| crystal | symmetry | case | experiment | functional | remark | result |
|---|---|---|---|---|---|---|
| InGaS2 | - | sheet, on the lattice of InGaSe2 | - | PBE+SOC | doubtful | E_vac − E_VBM 6.05 eV |
| Fe2 Mn1 Ni3 | C2/m, monoclinic | ε_[100] = -1%, uniaxial | - | MACE-MPA-0 (machine-learned potential) | - | V/N 11.4 Å³/atom |
| Ge4 Ni3 Pt1 | Pm, monoclinic | +1.5% (100) biaxial strain | - | PBEsol | doubtful | total energy per atom referenced to zero strain 3.618 meV/atom |
| Pb3Ge2Te5 | R-3m | +1% biaxial strain in the (10-10) plane | - | PBEsol | - | CBM effective mass 0.11 m₀ |
| Co1 Cu1 Zr2 | Pm, monoclinic | - | - | SevenNet-l3i5 (machine-learned potential) | - | formation energy from the elements -0.24 eV atom⁻¹ |
| Cl1 K1 P1 Ti1 | R3m, rhombohedral | - | - | LDA | - | lowest optical phonon frequency at Γ (imaginary shown as negative) 115.8 cm^-1 |
| B20 CoSi | P2_13, cubic | - | C11 345.3 GPa (single crystal, 300 K), C12 131.3 GPa (single crystal, 300 K), C44 115.9 GPa (single crystal, 300 K) | GFN1-xTB (tight binding) | - | VRH shear modulus G 74.44 GPa; Hill Young's modulus E_H 198.1 GPa; C11 316.8 GPa; C12 134.0 GPa; C44 64.88 GPa |
| Cu3 Ni3 Sn2 | Amm2, orthorhombic | -1.5% (001) biaxial strain | - | PBEsol | - | density of electronic states g(E) within roughly 0.2 eV on either side of the Fermi level 0.511 states/eV per atom; total energy per atom referenced to zero strain 4.809 meV/atom; half-trace of the in-plane stress tensor (compression negative) -3.700 GPa |
| Ag1 Cr1 S2 | R3m, rhombohedral | ε_[1-100] = -0.75%, uniaxial | - | PBEsol | - | total magnetic moment per atom 0.75 Bohr magnetons per atom |
| Ta3NbC4 | Pmmm | - | - | PBEsol | doubtful | density of electronic states g(E) within roughly 0.2 eV on either side of the Fermi level 0.307 states/eV per atom |
| O2 Ti1 | P6_222, hexagonal | (10-10) biaxial strain, ε_∥ = +2%, ε_⊥ = 0 | unstrained O2 Ti1 (anatase, I41/amd): smallest direct gap 3.5 eV | B3LYP | - | calculated E_g (direct) 4.937 eV |
| Ge1 Sb2 Se1 Te3 | - | two-dimensional structure, in-plane ε_xx = ε_yy = +2% | - | PBEsol | - | mean nearest-neighbor separation 2.917 angstrom; thickness excluding van der Waals radii 10.65 angstrom; shortest center-to-vertex distance in the Sb coordination polyhedron 2.980 angstrom; distance from antimony to the furthest atom in its first coordination sphere 3.152 angstrom |